DFT results

AlCu (C2/m, monoclinic) | AM05 | near-Fermi-level density of states (DOS, window half-width ≈ 0.2 eV) 0.305 states/eV per atom | average electron speed at the Fermi level 9.622 10⁵ m/s
NdB<sub>6</sub> (Pm-3m, cubic) | DFT (PBEsol) (remark: doubtful: the run may have ended in a false, metastable or unconverged electronic or spin state) | near-Fermi-level density of states (DOS, window half-width ≈ 0.4 eV) 1.262 states/eV per atom | near-E<sub>F</sub> spin polarization 93.41 % | largest atomic spin magnetic moment 3.139 μB; vs measured: ordered moment 1.74 μB (for Nd, roughly)
ordered Ga<sub>0.2</sub>Al<sub>0.8</sub>P (100) (I-4m2, tetragonal), 5.8 Å film | hybrid DFT (HSE06) | calculated direct gap E<sub>g</sub>,dir 1.254 eV
ordered In<sub>0.75</sub>Ga<sub>0.25</sub>Te (P-1, triclinic) | DFT (PBEsol) | formation enthalpy -0.27 eV/atom
K<sub>3</sub>NdP<sub>2</sub>O<sub>8</sub> (P2<sub>1</sub>/m, monoclinic), Va<sub>O</sub><sup>×</sup> (site 6 of 6), 28-atom cell, from the pure elements | DFT (PBEsol) | ΔE<sub>f</sub> 4.60 eV
corundum-type Rh<sub>2</sub>O<sub>3</sub> | DFT (PBE) | mean atomic volume 10.8 Å³ per atom
Cs<sub>2</sub>CoNiCl<sub>6</sub> (P-3m1, trigonal), Cs<sub>i</sub><sup>×</sup>, 30-atom cell, from the pure elements | DFT (PBE) | ΔE<sub>f</sub> -0.31 eV
ordered CdSe<sub>0.5</sub>S<sub>0.5</sub> (P-4m2, tetragonal) | PET-OMat-S (machine-learned potential) | mean atomic volume 28.0 Å³ per atom
SnCN<sub>2</sub>H<sub>5</sub>IBr<sub>2</sub> (Pm, monoclinic) | PET-MAD-S 1.6 (machine-learned potential) | mean atomic volume 19.7 Å³ per atom
Hg<sub>2</sub>Zn<sub>2</sub>Se<sub>2</sub>TeS (R3m, rhombohedral) | r2SCAN+SOC (remark: doubtful: it includes the strain energy of another functional's geometry) | formation enthalpy -0.45 eV/atom
Cs<sub>2</sub>Ag<sub>2</sub>I<sub>3</sub>Cl<sub>3</sub> (Fmm2, orthorhombic) | DFT (PBEsol) (remark: doubtful: the gap is so narrow that the bands may be inverted) | average electron effective mass 0.23 m_0
BaCa<sub>3</sub>Ti<sub>4</sub>O<sub>12</sub> (Im-3m, cubic) | DFT (r2SCAN) | mean atomic volume 11.8 Å³ per atom
SbNiO3 (R3), neutral Sb vacancy (site 1 of 2), 40-atom cell, from the pure elements | r2SCAN+rVV10 (remark: doubtful: it includes the strain energy of another functional's geometry) | ΔE<sub>f</sub> 1.93 eV
TiMoC (P3m1), (11-20) surface, 4.5 Å film | DFT (PBE) | near-Fermi-level density of states (DOS, window half-width ≈ 0.2 eV) 0.822 states/eV per atom
W<sub>2</sub>MoSi<sub>6</sub> (C222, orthorhombic) | AM05 (remark: doubtful: it includes the strain energy of another functional's geometry) | formation enthalpy -0.49 eV/atom
Cd2SeTe (P-4m2), Sb substituting for Te, 1 in 8 | PW91 | calculated largest energy gap near the Fermi level 0.448 eV | calculated energy gap between occupied and unoccupied states 0.000 eV
In<sub>3</sub>AlSb<sub>3</sub>As (Pmmm, orthorhombic), Cd<sub>In</sub> (site 2 of 2), 16.7% Cd | DFT (PBEsol) | near-Fermi-level density of states (DOS, window half-width ≈ 0.4 eV) 0.515 states/eV per atom
Fe6Sn3SiGe2 (P3m1) | DFT (PBEsol) | total magnetic moment per atom 0.67 μB/atom
HfTa<sub>2</sub>C<sub>3</sub> (001) (Immm, orthorhombic), 9.6 Å film | DFT (PBE) | near-Fermi-level density of states (DOS, window half-width ≈ 0.2 eV) 0.360 states/eV per atom
ThWB4 (Cmmm), Mo substituting for W, 1 in 4 | r2SCAN+rVV10 | near-Fermi-level density of states (DOS, window half-width ≈ 0.4 eV) 0.309 states/eV per atom
RuPt (Pmn21), (100) surface, 4.1 Å film | DFT (PBEsol) | WF 5.07 eV
FeCoPd (100) (I4mm, tetragonal), 5.8 Å film | DFT (PBE) | total magnetic moment per atom 1.76 μB/atom
CoAg (11-20) (P-6m2, hexagonal), 5.4 Å film | DFT (PBE) | WF 4.26 eV
CuGaO2, F substituting for O (site 3 of 4) in a sheet, 25% F | PW91 | near-Fermi-level density of states (DOS, window half-width ≈ 0.4 eV) 0.272 states/eV per atom